Simulation summary

Within SCAN0, Cs2KRbPt2C4 in Cm (-1% biaxial strain in the (010) plane) is found to have a theoretical VBM–CBM gap of 2.55 eV. Within PET-OMAD-S (machine-learned potential), SnGe5 in P-4m2 is found to have an atomic volume of 24.7 Å3/atom. Mg4STe3 in Cm (-2% biaxial strain in the (001) plane) was studied in PET-OMAD-S (machine-learned potential), where its atomic volume equals 29.8 Å3/atom. In the lab, InLaAg2 (Fm-3m) shows a volume of 22.90 Å³/atom (diffraction). Within WC, L21 InLaAg2 is found to have an atomic volume of 22.5 Å3/atom.